DFT results

Calculations on MnCo5Ni2 (I4/mmm, #139) (on the lattice of MnCo5Pt2) with DFT-HSE06 yield a density of electronic states g(E) within roughly 0.2 eV on either side of the Fermi level of 0.376 states/eV per atom, a degree of spin polarisation around EF of -34.79 % and a largest local magnetic moment (spin contribution) of 4.079 μ_B. Calculations on Nb2Fe3Co (R-3m, #166) with WC yield a net magnetization of 0.41 μB/atom. With revPBE0, we obtain for Sc2GeSe4 (C2/m, #12) a computed Eg^dir of 2.243 eV. With optB88-vdW, we obtain for trigonal Se (P3121, #152) (+1.5% uniaxial strain along [1-100], other dimensions held) (remark: doubtful: it relaxed to a cell whose proportions differ from the given one's by over 8%; without LO-TO splitting) a highest Γ-point phonon frequency of 200 1/cm. Experimentally, unstrained Se (trigonal, P3121) has a highest zone-centre phonon of 29.5 meV (A1 mode, Raman). With DFT-HSE06, we obtain for RuCu2Al3 (P-3m1, #164) (remark: without LO-TO splitting) a highest Γ-point phonon frequency of 328 1/cm. With DFT-PBEsol, we obtain for Al3InSe4 (Pm-3m, #221) (-0.8% uniaxial strain along [110]) (remark: doubtful) a density of electronic states g(E) within roughly 0.2 eV on either side of the Fermi level of 0.491 states/eV per atom. Calculations on Ta2Se (P4/nmm, #129) with rVV10 yield a softest optical mode frequency at q = 0 (negative if unstable) of 43.30 1/cm. With DFT-r2SCAN, we obtain for MnNi3Ga2 (P-3m1) (-0.75% biaxial strain in the (0001) plane) (remark: without LO-TO splitting) a highest Γ-point phonon frequency of 264 1/cm. Calculations on MgCdHg3S5 (R3m) with PET-OMat-S (machine-learned potential) yield a VRH shear modulus G of 17.32 GPa, an aggregate Young's modulus Y (VRH) of 46.72 GPa, an elastic stiffness c11 of 81.10 GPa, an elastic stiffness c12 of 39.81 GPa, an elastic stiffness c13 of 34.24 GPa and an elastic stiffness c33 of 83.32 GPa. With SCAN, we obtain for CaY3 (P-6m2) a ΔHf of 0.05 eV per atom. Calculations on TaHf2Mo3Al2 (C2, #5) with DFT-r2SCAN yield an average volume per atom of 17.1 Å^3/atom. Calculations on BaNiCu (P-6m2, #187) with DFT-PBEsol yield a ΔHf of 0.11 eV per atom. Calculations on ZnMoO4 (I41/a, #88) with DFT-r2SCAN yield a conduction-band effective mass of 1.07 m_0. With DFT-HSE06, we obtain for Al5P4As (Imm2, #44) a computed Eg^dir of 2.131 eV. Calculations on LiGaS2 (I-42d) with B3LYP yield a computed E_gap of 4.28 eV. In the lab, LiGaS2 (orthorhombic Pna21) shows a band gap of 4.15 eV (single crystal, optical absorption). Calculations on LiPd2Sn (Fm-3m) (on the lattice of ZrPd2Sn) with DFT-r2SCAN (remark: without LO-TO splitting) yield a highest Γ-point phonon frequency of 268 1/cm. Calculations on SrCuZnGa (R3m, #160) with DFT-PBEsol yield an elastic stiffness c13 of 19.81 GPa, an elastic stiffness c33 of 82.55 GPa, an elastic stiffness c44 of 13.48 GPa, a direction-averaged ωp of 5.196 eV, an intraband plasma energy for polarisation parallel to the basal plane of 5.888 eV and a direction-averaged ρλ of 12.87 10⁻¹⁶ Ω m². Calculations on AlIrZn2 (I-4m2) with DFT-PBEsol yield a compression modulus of 172 GPa. With PET-MAD-S 1.6 (machine-learned potential), we obtain for RbLaSTe (R3m, #160) a softest optical mode frequency at q = 0 (negative if unstable) of 66.97 1/cm, an average κL at 300 K of 2.109 W m⁻¹ K⁻¹, a κL perpendicular to c at 300 K of 2.527 W m⁻¹ K⁻¹, a κph ∥ c at 300 K of 1.274 W m⁻¹ K⁻¹ and an average lattice thermal conductivity of the isotopically pure crystal at 300 K of 2.131 W m⁻¹ K⁻¹. Calculations on Mg3CdO4 (P3m1) with PBEsol+D3(BJ) yield an average volume per atom of 12.7 Å^3/atom. With rVV10, we obtain for Ga2PbBr6 (R3, #146) (remark: without LO-TO splitting) a highest Γ-point phonon frequency of 292 1/cm. Calculations on Ru5Si (Cmmm, #65) with vdW-DF-cx yield a computed E_gap of 0.00 eV. With optB88-vdW, we obtain for W2STe2Se (Cm) a conduction-band effective mass of 0.52 m_0. Calculations on α-O (at 3 GPa) with rVV10 yield an average volume per atom of 13.3 Å^3/atom.